tetragonal Cs2PdHgBr6 (space group I4/mmm), under uniaxial strain of -2% in the [100] direction / DFT-r2SCAN / volume: 34.6 Å³ per atom
monoclinic C12H6N2O2S2 (space group P2_1/c), P = 4 GPa / rSCAN / calculated electronic band gap: 0.96 eV
NiAs-type IrSn (space group P63/mmc), -1.5% biaxial strain in the (11-20) plane / DFT-r2SCAN / volume: 19.2 Å³ per atom [expt.: unstrained IrSn (P63/mmc): volume 19.05 Å³/atom (diffraction)]
hexagonal Na6CrS4 (space group P6_3mc), spin-paired calculation / DFT-HSE06 / calculated electronic band gap: 1.46 eV
Ti2Co4ZnAl (space group P4/mmm) / MACE-MPA-0 (machine-learned potential) (remark: without LO-TO splitting) / ω_max(Γ): 370 cm⁻¹
monoclinic In4N3P (space group Cm), under biaxial strain of +2.4% in the (001) plane, other dimensions fixed / PET-MAD-S 1.6 (machine-learned potential) / E_strained − E_unstrained: 15.23 meV/atom / average of the two in-plane principal stresses (tension taken as positive): 5.438 GPa
Mo2NbW5 (space group Cmmm) / optB88-vdW / DOS near EF (about ±0.4 eV): 0.493 states/eV per atom
monoclinic Rb2BaZn2S4 (space group C2/m) / SevenNet-0 (machine-learned potential) / volume: 29.3 Å³ per atom